First-principles data

Formula; Symmetry; System; Theory; Remark; Result; expt.
GaIn2Cd3P3Se3; Cm; P = 2 GPa; PBEsol; -; volume 24.8 Å³ per atom; -
Al3Ga2ZnMg3; P-62m; -; vdW-DF3-opt1; -; density of states within about 0.2 eV of the Fermi level 0.313 states/eV per atom; -
Al4CaSrO8; F-43m; -; HSE06+BSE; -; refractive index at 589 nm with excitons 1.825; -
AuLa2LiO2Se2; P-4m2; (001) biaxial strain, ε = +2.4%; HSE06; -; computed smallest direct gap 2.090 eV; -
cubic LaFeO3; Pm-3m; -; PBEsol; doubtful; volume 11.0 Å³ per atom; LaFeO3 (Pnma): volume = 12.10 Å³/atom (50 K, diffraction)
CrAuS2; R-3m; (10-10) biaxial strain, ε = +2%; PBEsol+DMFT; -; computed band gap 1.01 eV; -
SnSiS4; I-4; -; HSE06; doubtful; electron effective mass 0.50 electron masses; -
Ga3AlN3P; Cm; -; PET-MAD-S 1.6 (machine-learned potential); -; bulk modulus 152 GPa; -
MgH4O2Br2; C2/m; keeping the MgH4O2I2 lattice; DD-r2SCANH; -; computed band gap 7.49 eV; -
Ga2Cd3MgCa6; I4mm; -; r2SCAN-L; -; formation energy -0.34 eV per atom; -
TiSi4C5; I-4; (001)-plane biaxial strain: +3.6%, cell clamped out of plane; r2SCAN; -; "mean distance to the nearest neighbour 1.949 Å; shortest distance from C to its first shell of neighbours 1.932 Å; longest distance from C to its first shell of neighbours 2.073 Å"; -
Mg2SeTe; R-3m; -; TASK; -; hole mass (harmonic mean over directions) 0.380 m_e; -
Mo5W; C2/m; -; HSE12s; -; volume 15.4 Å³ per atom; -
zinc-blende SiGe; -; uniaxially strained by +1% along [110], zero transverse strain; r2SCAN; -; "energy relative to the unstrained cell 1.069 meV/atom; uniaxial stress, positive in tension 1.740 GPa"; -
BiMgRb; P4/nmm; (110) biaxial strain, ε = -2.25%; B1WC; -; volume 33.7 Å³ per atom; -
AuK; Fm-3m; -; SevenNet-0 (machine-learned potential); -; volume 42.3 Å³ per atom; -
Fr2MoOI5; I4mm; -; r2SCANh; not the ground state; largest spin moment on one atom 0.474 μB; -
Cd2CaCs2Se4; C2/m; -; r2SCAN+D3(BJ)-ATM; -; static dielectric constant 10.1; -
SnGe3Si6; I-4m2; under uniaxial strain of -1% in the [110] direction; r2SCAN; -; volume 22.1 Å³ per atom; -
MgSO4; Cmcm; -; PBEsol; -; lowest optical phonon at the zone centre (negative if imaginary) 99.09 cm⁻¹; -
ZnSiPSb; Cc; (001) biaxial strain, ε = +0.75%; PBEsol+D3(BJ); -; "energy relative to the unstrained cell 0.836 meV/atom; mean in-plane stress, positive in tension 0.799 GPa"; -
Ga3BN3P; P3m1; -; HSE06; -; computed band gap 1.36 eV; -
SnCaSeO6; P312; -; HSE06; -; computed band gap 4.23 eV; -
YClBr2; C2/m; -; HSE06+D3; -; volume 35.3 Å³ per atom; -
Na2TeF6; P-31m; -; LDA+U; -; volume 13.9 Å³ per atom; -
Rh9V2Ti; P-3m1; -; r2SCAN; -; "lattice constant a 5.358 Å; lattice constant c 6.563 Å; density 10.95 g/cm³; mean distance to the nearest neighbour 2.662 Å"; -
2H-SnS2; P-3m1; under uniaxial strain of +0.8% in the [11-20] direction; r2SCAN+D3(BJ); -; "energy relative to the unstrained cell 0.532 meV/atom; uniaxial stress, positive in tension 0.959 GPa"; -
Al4CuW; P4/mmm; -; EAM (force field); doubtful: it relaxed to a cell whose proportions differ from the given one's by over 8%; "elastic constant C11 49.26 GPa; elastic constant C12 101.9 GPa; elastic constant C13 66.55 GPa; elastic constant C33 84.92 GPa; elastic constant C44 16.16 GPa"; -
SnCsF2Br; Cm; -; PBEsol+D3(BJ); -; lowest optical phonon at the zone centre (negative if imaginary) 47.39 cm⁻¹; -
Si3C; P63mc; on the lattice of Ge3C; LDA; -; computed band gap 0.00 eV; -
PdZrGeSi; Pmn21; -; r2SCAN; -; computed band gap 0.00 eV; -
TlCoF6; R-3; -; AM05; -; "density of states within about 0.2 eV of the Fermi level 0.862 states/eV per atom; spin polarisation near the Fermi level -99.53 %; largest spin moment on one atom 3.062 μB"; -